{"compound": "Al7P2BiSb4", "space_group": "R3m", "method": "r2SCAN", "average volume per atom [A^3/atom]": 27.1}
{"compound": "triclinic C8H9N3O2Se2", "space_group": "P-1", "method": "LDA", "remark": "doubtful", "me* [m_0]": 3.37}
{"compound": "rhombohedral Ba4O6Sb", "space_group": "R-3c", "method": "HSE06", "remark": "without LO-TO splitting", "ω_max(Γ) [1/cm]": 408}
{"compound": "orthorhombic Mo5Ti", "space_group": "Cmmm", "system": "lattice fixed to that of HfMo5", "method": "HSE06", "average DOS within approximately ±0.2 eV of the Fermi level [states/eV per atom]": 0.406, "Voigt–Reuss–Hill shear modulus [GPa]": 106.1, "E_Hill [GPa]": 272.4, "Poisson's ratio (Voigt–Reuss–Hill average)": 0.283, "isotropic aggregate VP [km s⁻¹]": 6.234, "polycrystalline transverse sound velocity [km s⁻¹]": 3.427}
{"compound": "tetragonal P2SiSn", "space_group": "I-42d", "method": "optB88-vdW", "average DOS within approximately ±0.2 eV of the Fermi level [states/eV per atom]": 0.057}
{"compound": "cubic Ga4Mn", "space_group": "Im-3m", "method": "r2SCAN", "remark": "not the ground state", "average volume per atom [A^3/atom]": 17.1}
{"compound": "hexagonal GaGeV2", "space_group": "P63/mmc", "method": "r2SCAN+SOC", "average volume per atom [A^3/atom]": 15.6}
{"compound": "monoclinic nickel phosphorus trisulfide (NiPS3)", "space_group": "C2/m", "system": "[100] axis strained uniaxially by +1%", "method": "LDA", "remark": "doubtful: the gap is so narrow that the bands may be inverted", "mh* (harmonic average over directions) [m_0]": 0.688}
{"compound": "hexagonal uranium sesquinitride", "method": "LDA", "remark": "without LO-TO splitting", "ω_max(Γ) [1/cm]": 473}
{"compound": "hexagonal CsLa2O4Rb", "space_group": "P-6m2", "system": "[1-100] axis strained uniaxially by -2%", "method": "HSE06", "average volume per atom [A^3/atom]": 20.2}
{"compound": "tetragonal AlBiGa2N4", "space_group": "I-4", "method": "r2SCAN", "remark": "doubtful: the cell is unstable against strain in DFT", "elastic constant C11 [GPa]": 233.2, "elastic constant C12 [GPa]": 126.5, "elastic constant C13 [GPa]": 132.1, "elastic constant C33 [GPa]": 202.2, "elastic constant C44 [GPa]": -12.27}
{"compound": "monoclinic Al3GaInSb5", "space_group": "Cm", "system": "(001) in-plane biaxial strain of -0.8%", "method": "PBEsol", "average volume per atom [A^3/atom]": 29.9}
{"compound": "hexagonal Au2MgY", "space_group": "P63/mmc", "method": "SOGGA11", "average DOS within approximately ±0.2 eV of the Fermi level [states/eV per atom]": 0.641}
{"compound": "hexagonal GeRu3", "space_group": "P63/mmc", "system": "lattice fixed to that of Fe3Ge", "method": "TASK", "average DOS within approximately ±0.2 eV of the Fermi level [states/eV per atom]": 1.353}
{"compound": "hexagonal LiO2Y", "space_group": "P63/mmc", "method": "MACE-MPA-0 (machine-learned potential)", "average volume per atom [A^3/atom]": 15.5, "experiment": "LiO2Y (P21/c): volume = 12.87 Å³/atom (diffraction)"}
{"compound": "monoclinic Ge2PbSnTi4", "space_group": "P2/m", "method": "HSE06", "calculated electronic band gap [eV]": 0.00}
{"compound": "TaCo2Al", "space_group": "Fm-3m", "method": "PBEsol+SOC", "net magnetization [Bohr magnetons per atom]": 0.48, "experiment": "saturation moment per atom = 0.375 μB (L2_1)"}
{"compound": "tetragonal Ba2CuLiO4", "space_group": "P4/mmm", "system": "lattice fixed to that of LiSr2CuO4", "method": "N12", "Voigt–Reuss–Hill shear modulus [GPa]": 68.49, "E_Hill [GPa]": 180.3, "elastic constant C11 [GPa]": 266.4, "elastic constant C12 [GPa]": 94.04, "elastic constant C13 [GPa]": 125.5, "elastic constant C33 [GPa]": 247.2}
{"compound": "tetragonal Ir2Si2Sr", "space_group": "I4/mmm", "method": "PBEsol", "heat of formation [eV/atom]": -0.90}
{"compound": "Zr3MoCN3", "space_group": "P4/mmm", "method": "PBEsol", "calculated electronic band gap [eV]": 0.00}
{"compound": "tetragonal Al2WZn", "space_group": "I4/mmm", "method": "PET-OMAD-S (machine-learned potential)", "remark": "without LO-TO splitting", "ω_max(Γ) [1/cm]": 379}
{"compound": "tetragonal lead orthogermanate (Pb2GeO4)", "space_group": "I4/mmm", "system": "under 16 GPa", "method": "vdW-DF-cx", "mh* (harmonic average over directions) [m_0]": 0.525}
{"compound": "Rh6AgAuZn4", "space_group": "I4/mmm", "method": "PBEsol", "remark": "without LO-TO splitting", "ω_max(Γ) [1/cm]": 259}
{"compound": "trigonal CdPbS2", "space_group": "P3m1", "system": "lattice fixed to that of PbCdSe2", "method": "GLLB-SC", "remark": "doubtful: a control may not isolate what it is meant to, or may not be quite as described", "mh* (harmonic average over directions) [m_0]": 1.010}